DFT results

r²SCAN gives ZnBe₂S₃ in Fdd2 a heat of formation of -1.12 eV/atom. r²SCAN gives CsZn₄P₃ in P4/mmm a heat of formation of -0.42 eV/atom. r2SCAN+rVV10 predicts that TeSe₅ in C2 has a heat of formation of -0.01 eV/atom. r²SCAN gives BaAsF₅ in Pbcm a heat of formation of -3.09 eV/atom. r2SCAN+rVV10 gives Tl₂ZrS₃ in P2₁/m a heat of formation of -1.18 eV/atom. r²SCAN gives SrCeN₂ in R3̄m a heat of formation of -1.40 eV/atom. r2SCAN+rVV10 gives SrCaMgAs₂ in Cmc2₁ a heat of formation of -1.30 eV/atom. r²SCAN predicts that TiNb₃N₄ in Pm3̄m has a heat of formation of -1.31 eV/atom. r²SCAN predicts that La₃AlVS₇ in P6₃ has a heat of formation of -2.12 eV/atom. r2SCAN+U predicts that jarosite (KFe₃(SO₄)₂(OH)₆) has a heat of formation of -1.56 eV/atom. r2SCAN+U gives SrCo₄O₈ in C2/m a heat of formation of -1.45 eV/atom. r²SCAN gives Mg₂BN₂Cl in Pbca a heat of formation of -1.38 eV/atom. r2SCAN+U predicts that CuCo2(PO4)2 in P-1 has a heat of formation of -1.96 eV/atom. r²SCAN predicts that Li₃GaF₆ in Pna2₁ has a heat of formation of -3.09 eV/atom. r²SCAN predicts that Ca₃Sn₂O₇ in Cmcm has a heat of formation of -2.58 eV/atom. r²SCAN gives NH₄BePO₄ in Pna2₁ a heat of formation of -1.67 eV/atom. r²SCAN predicts that Sr₆TiO₈ in Fm3̄m has a heat of formation of -3.07 eV/atom. r²SCAN predicts that Ba2CdUO6 in Fm-3m has a heat of formation of -2.95 eV/atom. r2SCAN+U gives W(PO₄)F in C2/c a heat of formation of -2.38 eV/atom. r2SCAN+U gives GaV₃O₈ in Cm a heat of formation of -2.33 eV/atom. r²SCAN gives R-Nb2O5 in C2/m a heat of formation of -2.88 eV/atom. Measurements on Nb2O5 (phase not stated) find a formation enthalpy of -1940 kJ/mol. r2SCAN+rVV10 predicts that CsCu₂ICl₂ in P2₁/m has a heat of formation of -1.08 eV/atom. r²SCAN predicts that YOF in P2₁/c has a heat of formation of -4.20 eV/atom. In the lab, YOF (R-3m) shows a formation enthalpy of -1235 kJ/mol (powder, 298 K, oxide melt drop solution calorimetry). r2SCAN+rVV10 predicts that TlAgI2 in I4/mcm has a heat of formation of -0.51 eV/atom.